First-principles data

Task: estimate the PBEsol+D3(BJ) result for trigonal Al₃PAsSb (P3m1, #156).
Answer: formation energy per atom -0.2 eV/atom

Q: What does r2SCAN+rVV10 give for InGa3Se3S (P3m1)?
A: The formation energy per atom is -0.7 eV/atom.

Task: estimate the PBE+U result for Rb4Cd3MnF12 (R-3m).
Answer: formation energy per atom -2.8 eV/atom

Q: What does DFT-PBEsol give for trigonal BaCa₂F₆ (P3̄m1, #164) (P3̄m1 ordering, 17% unlike pairs)?
A: The formation energy per atom is -3.9 eV/atom.

Task: estimate the MACE-MPA-0 (machine-learned potential) result for ScGaAl2O6 (R3).
Answer: formation energy per atom -3.0 eV/atom

Q: What does SevenNet-l3i5 (machine-learned potential) give for MgZn7Se8 (Pm)?
A: The formation energy per atom is -0.8 eV/atom.

Task: estimate the MACE-MPA-0 (machine-learned potential) result for orthorhombic NbW₂Si₆ (C222, #21).
Answer: formation energy per atom -0.4 eV/atom

Q: What does optB88-vdW give for 1T-TiSe2 (P-3m1)?
A: The formation energy per atom is -1.2 eV/atom.

Task: estimate the DFT-PBEsol result for hexagonal Ir₄SiGe (P6̄m2, #187).
Answer: formation energy per atom -0.2 eV/atom

Q: What does DFT (LDA) give for rhombohedral Hf₂Cr₃CN₄ (R3̄m, #166) (remark: doubtful: it includes the strain energy of another functional's geometry)?
A: The formation energy per atom is -1.1 eV/atom.

Task: estimate the DFT-PBE result for cubic CrP (chromium(III) phosphide) (F4̄3m, #216).
Answer: formation energy per atom 0.1 eV/atom
Measurements on CrP (Pnma) find a formation enthalpy of -106.7 kJ/mol (298 K, relative to red phosphorus).

Q: What does PET-OMat-S (machine-learned potential) give for cubic RuFe (Pm3̄m, #221)?
A: The formation energy per atom is 0.2 eV/atom.

Task: estimate the DFT-PBE result for orthorhombic ZrSi₃O₈ (C222, #21) (remark: doubtful: it includes the strain energy of another functional's geometry).
Answer: formation energy per atom -2.6 eV/atom

Q: What does DFT-r2SCAN give for rhombohedral NiTiO₃ (nickel titanium oxide) (R3c, #161)?
A: The formation energy per atom is -2.5 eV/atom.
When NiTiO3 (R-3) is measured, the formation enthalpy is -1202 kJ/mol, or -2.492 eV/atom (298 K, Kubaschewski's thermochemical tables).

Task: estimate the RPBE result for ScMn6Sn6 (P6/mmm) (remark: doubtful: it includes the strain energy of another functional's geometry).
Answer: formation energy per atom -0.1 eV/atom

Q: What does DFT-PBEsol give for Hf2TaTiSi4 (Pm)?
A: The formation energy per atom is -0.8 eV/atom.

Q: What does MACE-MPA-0 (machine-learned potential) give for orthorhombic Ag₂PbGeTe₄ (Ama2, #40)?
A: The formation energy per atom is -0.1 eV/atom.

Task: estimate the PET-OMat-S+D3(BJ) (machine-learned potential) result for monoclinic Pb₃HgSe₄ (Pm, #6).
Answer: formation energy per atom -0.3 eV/atom

Q: What does LAK give for Cd3S2Se (P-3m1) (remark: doubtful: it includes the strain energy of another functional's geometry)?
A: The formation energy per atom is -0.7 eV/atom.

Task: estimate the SCAN result for trigonal SnGe (P3̄m1, #164).
Answer: formation energy per atom 0.1 eV/atom

Q: What does DFT-PBEsol give for trigonal PdNi₆Cu₂Sn₃ (P3̄m1, #164)?
A: The formation energy per atom is -0.2 eV/atom.

Q: What does DFT-PBEsol give for Ge2In2STe4 (Cm)?
A: The formation energy per atom is -0.1 eV/atom.

Task: estimate the DFT (LDA) result for trigonal Mo₂WS₅Se (P3m1, #156) (remark: doubtful: it includes the strain energy of another functional's geometry).
Answer: formation energy per atom -1.1 eV/atom

Task: estimate the PET-OMat-S (machine-learned potential) result for cubic SrH₂ (strontium dihydride) (Fm3̄m, #225).
Answer: formation energy per atom -0.5 eV/atom
In the lab, SrH2 (Pnma) shows a formation enthalpy of -177 kJ/mol.

Task: estimate the PET-OMAD-S+D3(BJ) (machine-learned potential) result for monoclinic digallium trisulfide (Cc, #9).
Answer: formation energy per atom -0.8 eV/atom
Experimentally, it has a formation enthalpy of -516.3 kJ/mol (298 K).

Q: What does DFT-PBE give for tetragonal sodium metaniobate (P4/mbm, #127)?
A: The formation energy per atom is -2.5 eV/atom.
Experimentally, NaNbO3 (rhombic, Pbcm) has a formation enthalpy of -1325 kJ/mol, or -2.747 eV/atom (298 K).

Q: What does rev-vdW-DF2 give for monoclinic NbW₃S₈ (Pm, #6)?
A: The formation energy per atom is -0.9 eV/atom.

Q: What does LAK give for Al3B3N5Sb (Amm2) (remark: doubtful: it includes the strain energy of another functional's geometry)?
A: The formation energy per atom is -0.4 eV/atom.

Task: estimate the PW91 result for monoclinic TiSiO₄ (titanium orthosilicate) (C2, #5) (remark: doubtful: it includes the strain energy of another functional's geometry).
Answer: formation energy per atom -2.9 eV/atom

Task: estimate the DFT (LDA) result for BiSbSe2Te (R3m).
Answer: formation energy per atom -0.2 eV/atom

Task: estimate the PET-OMat-S+D3(BJ) (machine-learned potential) result for tetragonal BaMg₂PAs (P4mm, #99).
Answer: formation energy per atom -0.8 eV/atom

Task: estimate the TPSS result for Pb2TiMnO6 (P4/mmm) (remark: doubtful: it includes the strain energy of another functional's geometry).
Answer: formation energy per atom -1.9 eV/atom